Simulation summary

Crystal & Space group & System & Functional & Remark & Result & observed \\
\hline
PbCdSn2Se4 & P2/m & - & DFT-r2SCAN & - & lattice constant a 7.308 Å; lattice constant b 4.235 Å; lattice constant c 7.349 Å; density 6.763 g/cm³; mean distance to the nearest neighbour 2.961 Å & - \\
Pb2CoNbO6 & Fm-3m & - & DFT-r2SCAN & doubtful: the cells may be in different spin or electronic states, so their differences needn't come from the stated change & lattice constant a 7.825 Å; density 9.180 g/cm³; mean distance to the nearest neighbour 2.099 Å & - \\
RhPt3Pd2 & P4/mmm & - & DFT-r2SCAN & - & lattice constant a 2.764 Å; lattice constant c 11.72 Å; density 16.71 g/cm³; mean distance to the nearest neighbour 2.741 Å & - \\
Ga6AlP6As & R3m & at 2 GPa & DFT-HSE06 & - & lattice constant a 3.854 Å; lattice constant c 66.08 Å; density 4.138 g/cm³; mean distance to the nearest neighbour 2.353 Å; shortest distance from P to its first shell of neighbours 2.344 Å; longest distance from P to its first shell of neighbours 2.356 Å & - \\
C4Te6 & P2_1/c & - & rVV10 & - & lattice constant a 6.599 Å; lattice constant b 7.520 Å; lattice constant c 11.43 Å; density 4.935 g/cm³; β of the conventional cell 105.2 ° & - \\
MnCoPd2Ni8 & P-1 & +0.8% biaxial strain in the (001) plane & DFT-r2SCAN & - & lattice constant a 5.198 Å; lattice constant b 5.644 Å; lattice constant c 5.718 Å; density 9.357 g/cm³; mean distance to the nearest neighbour 2.469 Å; shortest distance from Pd to its first shell of neighbours 2.528 Å & - \\
C9H5F3MoO3 & P1 & pressurized to 4 GPa & r2SCAN+D3(BJ) & - & lattice constant a 5.949 Å; lattice constant b 6.048 Å; lattice constant c 6.421 Å; density 2.526 g/cm³; mean distance to the nearest neighbour 1.192 Å; shortest distance from H to its first shell of neighbours 1.072 Å & C9H5F3MoO3 (P1): a = 6.453, b = 6.544, c = 6.785 Å (single crystal, 123 K, single-crystal X-ray diffraction, on the paper's own axes) \\
dinickel boride & I4/mcm & - & DFT-r2SCAN & - & lattice constant a 4.929 Å; lattice constant c 4.214 Å; density 8.318 g/cm³; mean distance to the nearest neighbour 2.111 Å & a = 4.99 Å, density = 7.9 g/cm³ (298 K) \\
WMo2Ni2 & I4mm & -0.8% uniaxial strain parallel to [001] & DFT-r2SCAN & - & lattice constant a 3.135 Å; lattice constant c 13.82 Å; density 12.06 g/cm³; mean distance to the nearest neighbour 2.545 Å; shortest distance from Ni to its first shell of neighbours 2.501 Å; longest distance from Ni to its first shell of neighbours 3.135 Å & - \\
Ca2LaIn9 & I4/mmm & - & DFT-PBEsol & - & lattice constant a 6.612 Å; lattice constant c 27.77 Å; density 6.853 g/cm³; mean distance to the nearest neighbour 3.270 Å & - \\
Fe5CoNi & R3m & - & DFT-PBEsol & doubtful & lattice constant a 2.424 Å; lattice constant c 41.87 Å; density 9.277 g/cm³; mean distance to the nearest neighbour 2.420 Å & - \\
B19 VPt & - & pressurized to 5 GPa & DFT-r2SCAN & - & lattice constant a 4.355 Å; lattice constant b 2.668 Å; lattice constant c 4.748 Å; density 14.81 g/cm³; mean distance to the nearest neighbour 2.651 Å; shortest distance from V to its first shell of neighbours 2.651 Å & VPt (Pmma): a = 4.413, b = 2.693, c = 4.767 Å (X-ray powder diffraction, on the paper's own axes) \\
Si2C3 & Imm2 & - & r2SCAN+rVV10 & - & lattice constant a 2.739 Å; lattice constant b 2.741 Å; lattice constant c 27.64 Å; density 2.951 g/cm³; mean distance to the nearest neighbour 1.781 Å; shortest distance from C to its first shell of neighbours 1.611 Å & - \\
Sn3Si4C3 & R3m & - & DFT-r2SCAN & - & lattice constant a 3.661 Å; lattice constant c 46.38 Å; density 4.669 g/cm³; mean distance to the nearest neighbour 2.061 Å & - \\
SrMg2InGe & I4mm & at 4.5 GPa & DFT-r2SCAN & - & lattice constant a 4.440 Å; lattice constant c 11.86 Å; density 4.595 g/cm³; mean distance to the nearest neighbour 2.810 Å; shortest distance from Mg to its first shell of neighbours 2.702 Å; longest distance from Mg to its first shell of neighbours 3.140 Å & - \\
ordered Sn0.2Ge0.8Se & C2/m & - & DFT-r2SCAN & - & lattice constant a 13.39 Å; lattice constant b 4.028 Å; lattice constant c 9.902 Å; density 5.745 g/cm³; mean distance to the nearest neighbour 2.761 Å; β of the conventional cell 119.5 ° & - \\
Hf3SiC & Cmcm & biaxial ε∥ = -2.4%, (001) plane & DFT-r2SCAN & - & lattice constant a 3.337 Å; lattice constant b 10.77 Å; lattice constant c 8.802 Å; density 12.08 g/cm³; mean distance to the nearest neighbour 2.340 Å; shortest distance from Hf to its first shell of neighbours 2.245 Å & - \\
Nb2CrFe3 & P6_3/mmc & +2.4% uniaxial strain parallel to [0001] & DFT-PBEsol & - & lattice constant a 4.763 Å; lattice constant c 7.804 Å; density 8.778 g/cm³; mean distance to the nearest neighbour 2.490 Å; shortest distance from Cr to its first shell of neighbours 2.408 Å; longest distance from Cr to its first shell of neighbours 2.408 Å & - \\
MgIrSn2 & Cmcm & -1.5% uniaxial strain along [001] & DFT-r2SCAN & - & lattice constant a 4.116 Å; lattice constant b 9.873 Å; lattice constant c 7.996 Å; density 9.279 g/cm³; mean distance to the nearest neighbour 2.747 Å; shortest distance from Ir to its first shell of neighbours 2.728 Å & - \\
YGeTaO6 & P-31c & - & DFT-HSE06 & - & lattice constant a 5.090 Å; lattice constant c 9.721 Å; density 6.676 g/cm³; mean distance to the nearest neighbour 1.952 Å & - \\
As4Te3 & R-3m & -1.6% biaxial strain in the (0001) plane & DFT-r2SCAN & - & lattice constant a 3.931 Å; lattice constant c 41.88 Å; density 6.066 g/cm³; mean distance to the nearest neighbour 2.761 Å; shortest distance from Te to its first shell of neighbours 2.796 Å; longest distance from Te to its first shell of neighbours 2.964 Å & - \\
HfNbPtS6 & P3m1 & +1% uniaxial strain parallel to [11-20] & r2SCAN+D3(BJ) & - & lattice constant a 3.516 Å; lattice constant c 16.92 Å; density 6.005 g/cm³; mean distance to the nearest neighbour 2.462 Å; shortest distance from Hf to its first shell of neighbours 2.509 Å; longest distance from Hf to its first shell of neighbours 2.517 Å & - \\
Ru8Si & I4/mmm & +1.2% uniaxial strain parallel to [110] & DFT-r2SCAN & - & lattice constant a 8.044 Å; lattice constant c 3.765 Å; density 11.41 g/cm³; mean distance to the nearest neighbour 2.615 Å; shortest distance from Ru to its first shell of neighbours 2.604 Å; longest distance from Ru to its first shell of neighbours 2.745 Å & - \\
sodium manganese(III) oxide & P2/c & +1.5% uniaxial strain parallel to [001] & DFT-PBEsol & - & lattice constant a 2.833 Å; lattice constant b 6.278 Å; lattice constant c 5.622 Å; density 4.255 g/cm³; mean distance to the nearest neighbour 2.011 Å; shortest distance from Mn to its first shell of neighbours 1.903 Å & unstrained NaMnO2 (β, Pmmn): density = 4.2 g/cm³ \\
ordered MgHfPt2Sb0.5As1.5 & C2 & biaxial ε∥ = -0.8%, (001) plane & DFT-r2SCAN & - & lattice constant a 8.621 Å; lattice constant b 12.29 Å; lattice constant c 6.126 Å; density 10.90 g/cm³; mean distance to the nearest neighbour 2.643 Å; shortest distance from Mg to its first shell of neighbours 2.644 Å & - \\
CaMg2S3 & C2/m & - & DFT-PBEsol & - & lattice constant a 6.542 Å; lattice constant b 11.33 Å; lattice constant c 6.532 Å; density 2.689 g/cm³; mean distance to the nearest neighbour 2.615 Å; β of the conventional cell 109.4 ° & - \\
Sc2Cu6Ge & C2/m & at 9 GPa & DFT-r2SCAN & - & lattice constant a 8.377 Å; lattice constant b 5.124 Å; lattice constant c 5.718 Å; density 7.452 g/cm³; mean distance to the nearest neighbour 2.400 Å; shortest distance from Sc to its first shell of neighbours 2.687 Å & - \\
C3H20N4O10 & Fmm2 & at 1 GPa & r2SCAN+D3(BJ) & - & lattice constant a 6.813 Å; lattice constant b 15.66 Å; lattice constant c 10.47 Å; density 1.619 g/cm³; mean distance to the nearest neighbour 1.091 Å; shortest distance from O to its first shell of neighbours 0.976 Å & C3H20N4O10 (Fmm2): a = 7.192, b = 15.891, c = 10.491 Å (diffraction, on the paper's own axes) \\
HfTi3CrC5 & R3m & biaxial ε∥ = -1.5%, (0001) plane & DFT-r2SCAN & - & lattice constant a 3.032 Å; lattice constant c 37.74 Å; density 7.196 g/cm³; mean distance to the nearest neighbour 2.139 Å; shortest distance from Ti to its first shell of neighbours 2.152 Å; longest distance from Ti to its first shell of neighbours 2.162 Å & - \\
Zr2WTi2C5 & R3m & -1% uniaxial strain along [0001] & DFT-r2SCAN & - & lattice constant a 3.183 Å; lattice constant c 38.50 Å; density 7.698 g/cm³; mean distance to the nearest neighbour 2.225 Å; shortest distance from W to its first shell of neighbours 2.195 Å; longest distance from W to its first shell of neighbours 2.199 Å & - \\
CsNaBi2Ti4O12 & Amm2 & -1.5% biaxial strain in the (001) plane & DFT-HSE06 & - & lattice constant a 7.498 Å; lattice constant b 7.425 Å; lattice constant c 10.03 Å; density 5.695 g/cm³; mean distance to the nearest neighbour 1.954 Å; shortest distance from Na to its first shell of neighbours 2.447 Å & - \\
CsRb2AsO4 & I-42m & - & DFT-HSE06 & - & lattice constant a 6.736 Å; lattice constant c 7.912 Å; density 4.096 g/cm³; mean distance to the nearest neighbour 2.170 Å & - \\